Simulation summary

Calculations on a sheet of WSSe (space group P-3m1) (1 layer) with r²SCAN (remark: doubtful) yield an ionisation energy of 5.24 eV.

Calculations on the (11$\bar{2}$0) face of CuPt-ordered In$_2$PAs (slab thickness = 8.5 Å) with r²SCAN yield an ionisation energy of 5.30 eV.

Calculations on the (110) face of zinc-blende tin monocarbide (space group No. 216) (5.4 Å thick hydrogen-passivated film) with HSE06@PBE yield an ionisation energy of 5.15 eV.

Experimentally, PbS (Fm-3m) has an ionisation energy of 5 eV (photoemission threshold). With PW91, we obtain for the (10$\bar{1}$0) face of hexagonal PbS (lead sulphide) (space group No. 186) (slab thickness = 7.1 Å) an ionisation energy of 5.08 eV.

Calculations on a sheet of SnSSe (space group P2/m) (1 layer) with PBE+D3(BJ) yield an ionisation energy of 6.12 eV.

Calculations on the (11-20) surface of delafossite AgAlO2 (space group R-3m) (4.3 Å film) with LDA yield an ionisation energy of 5.56 eV.

With LDA+U, we obtain for the (11$\bar{2}$0) face of delafossite copper indium oxide (slab thickness = 10.1 Å) an ionisation energy of 5.23 eV.

Calculations on a (010)-oriented film of V$_2$O$_5$ (vanadia) (ca. 12 Å thick, outermost oxygen exchanged for sulfur) with HSE yield an ionisation energy of 7.35 eV.

With GGA-PBE, we obtain for the (001) face of pseudobrookite magnesium dititanate (slab thickness = 10.1 Å) an ionisation energy of 6.12 eV.

As measured, SiO2 (amorphous) has an ionisation energy of 9.4 eV. Calculations on the (100) face of α-cristobalite silicon dioxide (slab thickness = 10.1 Å) with r²SCAN yield an ionisation energy of 7.03 eV.

Calculations on a 2D slab of monoclinic Bi$_2$Sb$_2$Se$_3$Te$_3$ (space group No. 12) (2 layers thick) with HSE06@PBE yield an ionisation energy of 5.09 eV.

When CdSe (P63mc) is measured, the ionisation energy is 6.62 eV (photoemission). With MS2, we obtain for the (10$\bar{1}$0) face of wurtzite cadmium(II) selenide (space group No. 186) (slab thickness = 11.4 Å) an ionisation energy of 5.84 eV.